Formula	Space group	Case	Theory	Result	observed
B2 VRu	-	-	DFT (PBEsol)	shear modulus (Hill average) 88.62 GPa; Young's modulus (Hill average) 240.2 GPa; elastic constant C11 361.7 GPa; elastic constant C12 233.3 GPa; elastic constant C44 110.0 GPa; Poisson's ratio (Hill average) 0.355	-
Ca2Pd2Cd	Immm	-	PET-OMAD-S (machine-learned potential)	shear modulus (Hill average) 25.39 GPa; Young's modulus (Hill average) 67.36 GPa; Poisson's ratio (Hill average) 0.326; longitudinal speed of sound in a polycrystal 4.012 km/s; transverse speed of sound in a polycrystal 2.037 km/s; elastic Debye temperature 242.6 K	-
α-copper indium diselenide	-	-	PET-OMAD-S (machine-learned potential)	shear modulus (Hill average) 19.99 GPa; Young's modulus (Hill average) 54.00 GPa; elastic constant C11 74.34 GPa; elastic constant C12 51.98 GPa; elastic constant C13 53.20 GPa; elastic constant C33 76.37 GPa	shear modulus = 21.81 GPa (polycrystal, 295 K, from pulse-echo speeds of sound), Young's modulus = 68.8 GPa (chalcopyrite, ultrasound)
Ta3Ru2Ga	P4/mmm	-	MACE-MPA-0 (machine-learned potential)	shear modulus (Hill average) 71.74 GPa; Young's modulus (Hill average) 192.3 GPa; elastic constant C11 328.3 GPa; elastic constant C12 139.6 GPa; elastic constant C13 149.4 GPa; elastic constant C33 276.4 GPa	-
ordered BeTe0.25S0.75	P-43m	-	PET-OMAD-S (machine-learned potential)	shear modulus (Hill average) 52.57 GPa; Young's modulus (Hill average) 129.6 GPa; highest zone-centre vibration of the computed cell 652.4 cm⁻¹; energy of mixing from BeTe and BeS in the F-43m structure 85.15 meV/atom; Poisson's ratio (Hill average) 0.233; longitudinal speed of sound in a polycrystal 6.699 km/s	-
body-centered cubic niobium metal	-	under 2 GPa pressure	PET-OMAD-S (machine-learned potential)	shear modulus (Hill average) 23.10 GPa; Young's modulus (Hill average) 66.00 GPa; elastic constant C11 204.6 GPa; elastic constant C12 128.8 GPa; elastic constant C44 16.39 GPa; Poisson's ratio (Hill average) 0.429	Nb (Im-3m) at ambient pressure: Young's modulus = 103 GPa (wire); Nb (bcc, Im-3m) at ambient pressure: shear modulus = 38 GPa, C12 = 139 GPa (single crystal), C44 = 28.7 GPa (single crystal, adiabatic), Poisson's ratio = 0.397 (298 K); Nb (cubic, Im-3m) at ambient pressure: C11 = 246 GPa (single crystal, 298 K)
geikielite (magnesium metatitanate)	-	-	PET-OMAD-S (machine-learned potential)	shear modulus (Hill average) 87.32 GPa; Young's modulus (Hill average) 223.3 GPa; elastic constant C11 320.8 GPa; elastic constant C12 140.4 GPa; elastic constant C13 90.26 GPa; elastic constant C33 253.6 GPa	-
zinc blende cadmium selenide	-	-	PET-OMAD-S (machine-learned potential)	shear modulus (Hill average) 14.65 GPa; Young's modulus (Hill average) 40.13 GPa; elastic constant C11 62.15 GPa; elastic constant C12 45.66 GPa; elastic constant C44 21.52 GPa; highest zone-centre vibration of the computed cell 181.4 cm⁻¹	CdSe (F-43m): Young's modulus = 53 GPa (film, on GaSb (211)B substrate, nanoindentation); CdSe (P63mc): shear modulus = 15 GPa (polycrystal, 298 K)